Calculated properties

monoclinic FePt2Ni (C2/m, No. 12) by DFT (PBE) -> total magnetic moment per atom 1.19 Bohr magnetons per atom
monoclinic PbSiCSn (Cm, No. 8) by DFT (LDA) (remark: doubtful) -> density of states within about 0.4 eV of the Fermi energy 0.305 states/eV per atom
ZrPCl (P3m1), Se substituting for Cl, under +2.4% of biaxial strain in the (0001) plane, 1 in 9 by PBE+D3(BJ) -> energy of substitution 1.62 eV
monoclinic AlCu (C2/m, No. 12) by DFT (r2SCAN) (remark: doubtful) -> density of states within about 0.4 eV of the Fermi energy 0.317 states/eV per atom
tetragonal silicon nitride (I41/amd, No. 141), Al_Si defect (6-fold site), site fraction 1/12 by DFT (PBE) (remark: doubtful: the moment doesn't fit the electron count, so bands are partly filled on this k-mesh) -> net magnetic moment of the simulation cell (spin only) 0.503 μB, maximum local spin moment 0.062 μB
monoclinic ScInAl2N4 (P2/m, No. 10) by DFT (PBE) (remark: doubtful: it includes the strain energy of another functional's geometry) -> formation energy per atom -0.89 eV per atom
tetragonal NaMnP (P4/nmm, No. 129) by DFT (PBE) -> cell volume per atom 16.6 Å3/atom
rutile titanium dioxide(110) surface, film thickness 6.5 Å by PW91 -> electron affinity (EA) 5.08 eV; vs experiment: TiO2 (rutile, P42/mnm): electron affinity = 3.9 eV (approximate)
trigonal Li2HfN2(10-11) surface (P-3m1, No. 164), film thickness 5.0 Å by DFT (PBE) -> mean NN distance 2.045 Å, z_max − z_min of the slab's atomic positions 4.424 Å, shortest interatomic distance d_min 1.933 Å
Hf5Zr3C2N6 (Pm) by DFT (LDA) (remark: doubtful: it includes the strain energy of another functional's geometry) -> formation energy per atom -2.08 eV per atom
TaP (I41md), (110) surface, 4.7 Å film by DFT (r2SCAN) -> surface energy per unit area 2.12 J/m^2
A-type Lu2O3 (P-3m1) by PBE+D3(BJ) -> calculated minimum direct energy gap 3.961 eV; vs experiment: Lu2O3 (cubic, Ia-3): band gap = 5.8 eV
cubic Pt3In7 (Im-3m, No. 229), Pt_i (q = 0) defect, 40-site supercell, μ_In at the In-rich limit by DFT (LDA) (remark: doubtful: it includes the strain energy of another functional's geometry) -> defect formation energy 2.18 eV
rhombohedral Be3CdS3Se(11-20) surface (R3m, No. 160), film thickness 9.0 Å by DFT (PBEsol) -> mean NN distance 2.144 Å, z_max − z_min of the slab's atomic positions 8.775 Å, shortest interatomic distance d_min 2.012 Å
hexagonal MoSSe (P63mc, No. 186), isolated sheet, 2 monolayers by HSE06@PBE (remark: doubtful) -> electron affinity (EA) 3.23 eV
rock-salt NbC (Fm-3m), neutral C interstitial, 32-atom cell by DFT (PBE) -> largest displacement magnitude among host-lattice atoms 0.525 Å
dyscrasite (Ag3Sb) (Pmm2, No. 25) by DFT (PBE) -> unit-cell parameter a 3.293 Å, cell parameter along the b axis 4.786 Å, length of lattice vector c 5.115 Å; vs experiment: a = 3.008, b = 4.828, c = 5.214 Å (on the paper's own axes)
La2YScO6 (Cm), (010) surface, 5.6 Å film by hybrid DFT (HSE06) -> valence band maximum below the vacuum level 4.60 eV
MgHg4Te5 (I-4m2), (100) surface, 9.2 Å film by DFT (PBEsol) -> surface energy per unit area 0.21 J/m^2
monoclinic PbZrSe2S (Cm, No. 8) by DFT (PBE) (remark: doubtful: it includes the strain energy of another functional's geometry) -> enthalpy of mixing ΔH_mix from the R3m end members PbZrS3 and PbZrSe3 -12.92 meV per atom
monoclinic Ti2GeSi3(010) surface (P2/c, No. 13), film thickness 8.3 Å by DFT (PBEsol) -> work function φ 4.54 eV
trigonal SnGe2 (P-3m1, No. 164) by PET-MAD-S 1.6 (machine-learned potential) -> cell volume per atom 27.2 Å3/atom
orthorhombic Nb3WSi8(010) surface (Immm, No. 71), film thickness 8.1 Å by DFT (PBE) -> mean NN distance 2.545 Å, z_max − z_min of the slab's atomic positions 6.410 Å, shortest interatomic distance d_min 2.522 Å
monoclinic Si3Ge3N8 (Pm, No. 6), Sb_Ge defect (site 1 of 3), site fraction 1/6 by PBE+D3 -> maximum local spin moment 0.445 μB